orthorhombic Ag2AuAsS4 (space group Pmn2_1, no. 31)
functional: r2SCAN+rVV10
ΔE_f: -0.07 eV atom⁻¹

monoclinic K4PtO4 (space group C2/m, no. 12)
functional: r²SCAN
ΔE_f: -1.28 eV atom⁻¹

cubic potassium auride (space group Fm-3m, no. 225)
functional: r2SCAN+rVV10
ΔE_f: -0.14 eV atom⁻¹

rhombohedral Dy2CO (space group R-3m, no. 166)
functional: r²SCAN
ΔE_f: -1.98 eV atom⁻¹

orthorhombic Ba2Be2HfO6 (space group C222, no. 21)
functional: r²SCAN
ΔE_f: -3.22 eV atom⁻¹

CaPo (space group Fm-3m)
functional: HSEsol
ΔE_f: -1.60 eV atom⁻¹

rhombohedral Rb2KCu3P2 (space group R-3m, no. 166)
functional: r²SCAN
ΔE_f: -0.37 eV atom⁻¹

Zr2TiS6 (space group P-31m)
functional: r2SCAN+D4
ΔE_f: -1.69 eV atom⁻¹

orthorhombic niobium tetraiodide (space group Cmc2_1, no. 36)
functional: r2SCAN+rVV10
ΔE_f: -0.57 eV atom⁻¹
lab value: formation enthalpy -260 kJ/mol

trigonal Cs4BiZnCl3 (space group P3m1, no. 156)
functional: r2SCAN+rVV10
ΔE_f: -1.66 eV atom⁻¹

Heusler Ni2MnSn
functional: GGA-PBE
ΔE_f: -0.14 eV atom⁻¹
lab value: formation enthalpy -119 kJ/mol, or -0.308 eV per atom (give or take 0.03, by high-temperature direct reaction calorimetry)

CeMn3Rh4O12 (space group Im-3)
functional: r2SCAN+U
ΔE_f: -1.76 eV atom⁻¹

orthorhombic yttrium indium oxide
functional: r²SCAN
ΔE_f: -2.82 eV atom⁻¹

orthorhombic HfMnP (space group Pnma, no. 62)
functional: r²SCAN
ΔE_f: -1.04 eV atom⁻¹

orthorhombic lithium orthothiostannate (space group I222, no. 23)
functional: GGA-PBEsol
ΔE_f: -1.06 eV atom⁻¹

TlTaS3 (space group Pnma)
functional: r²SCAN
ΔE_f: -0.96 eV atom⁻¹

orthorhombic CaCo2O4 (space group Pmmn, no. 59)
functional: r2SCAN+U
ΔE_f: -1.88 eV atom⁻¹

orthorhombic ThMnSi2 (space group Cmcm, no. 63)
functional: r²SCAN
ΔE_f: -0.63 eV atom⁻¹

orthorhombic Na2BN2 (space group Immm, no. 71)
functional: r²SCAN
ΔE_f: -0.36 eV atom⁻¹

cubic Zn4Al6S13 (space group I-43m, no. 217)
functional: r2SCANh
ΔE_f: -1.09 eV atom⁻¹

rhombohedral Li3MgCuSn2 (space group R3m, no. 160)
functional: r²SCAN
ΔE_f: -0.26 eV atom⁻¹

rhombohedral Pb2LuSbO6 (space group R3, no. 146)
functional: r²SCAN
ΔE_f: -2.06 eV atom⁻¹

Ca2N3 (space group R-3m)
functional: GGA-PBE
ΔE_f: -0.57 eV atom⁻¹

orthorhombic Mo2IrB2 (space group Pnnm, no. 58)
functional: r²SCAN
ΔE_f: -0.43 eV atom⁻¹

trigonal yttrium(III) telluride (space group P-3m1, no. 164)
functional: r2SCAN+rVV10
ΔE_f: -1.60 eV atom⁻¹

tetragonal Hf3Te2 (space group I4/mmm, no. 139)
functional: r2SCAN+rVV10
ΔE_f: -0.71 eV atom⁻¹

tetragonal ordered Sr0.8Ca0.2O (space group I4/m, no. 87)
functional: HSE
ΔE_f: -2.79 eV atom⁻¹

CsAgCl2 (space group Cmcm)
functional: r2SCAN+rVV10
ΔE_f: -1.52 eV atom⁻¹

tetragonal Ca2PtN2 (space group I4/mmm, no. 139)
functional: r²SCAN
ΔE_f: -0.86 eV atom⁻¹

Cs2Rh3Hg2Pb5 (space group P6/mmm)
functional: r²SCAN
ΔE_f: -0.22 eV atom⁻¹

orthorhombic Na3H(OH)2 (space group Cccm, no. 66)
functional: GGA-PBE
ΔE_f: -1.02 eV atom⁻¹

trigonal Y2Co3Al (space group P3_121, no. 152)
functional: r²SCAN
ΔE_f: -0.20 eV atom⁻¹